DFT results

Compound & Symmetry & System & experiment & Functional & Remark & Magnetization M [μ_B/atom] \\
\hline
CrPt2 & Cmcm & - & - & r²SCAN & - & 1.05 \\
cubic perovskite BaRuO$_{3}$ & - & - & saturation moment per atom 0.16 μB (3C cubic perovskite) & GGA-PBEsol & - & 0.29 \\
tetragonal Co$_{4}$Au$_{5}$ & I4/mmm, #139 & alternating spin-up and spin-down (001) planes & - & PBEsol+SOC & - & 0.00 \\
monoclinic Sr$_{2}$CoGa$_{2}$O$_{6}$ & C2/m, #12 & - & - & r²SCAN & - & 0.27 \\
IrCoGa2 & P4/mmm & - & - & rSCAN & - & 0.15 \\
L10 PdFe & P4/mmm & - & PdFe (alloy, Fm-3m): saturation moment per atom 1.685 μB (magnetic induction) & LAK & not the ground state & 0.00 \\
monoclinic RuFeP$_{2}$ & P2$_{1}$/m, #11 & (001)-plane biaxial strain: +1% & - & r²SCAN & - & 0.11 \\
rhombohedral NaFeAs$_{2}$O$_{6}$ & R3, #146 & - & - & GGA-PBEsol & not the ground state & 0.50 \\
rhombohedral MgMn$_{4}$SeTe$_{4}$ & R3m, #160 & - & - & GGA-PBEsol & - & 1.95 \\
monoclinic Ti$_{4}$VSe$_{8}$ & C2/m, #12 & - & - & GGA-PBEsol & - & 0.15 \\
tetragonal TiMnIrRu & P4$_{2}$/mmc, #131 & - & - & HSE03 & - & 1.04 \\
tetragonal MnGe$_{2}$ & P4/mmm, #123 & alternating spin-up and spin-down (110) planes & - & GGA-PBEsol & - & 0.00 \\
monoclinic MoMnF$_{5}$ & C2/c, #15 & - & - & rMS-RPBEl & - & 0.29 \\
hexagonal ZrMn$_{6}$Ge$_{6}$ & P6/mmm, #191 & magnetic configuration: parallel & - & r²SCAN & - & 1.01 \\
VTe2 & P-6m2 & spins ferromagnetic & - & HSE & - & 0.33 \\
monoclinic Ca$_{2}$Ag$_{2}$MnNi$_{7}$ & Pm, #6 & - & - & HSE & - & 0.77 \\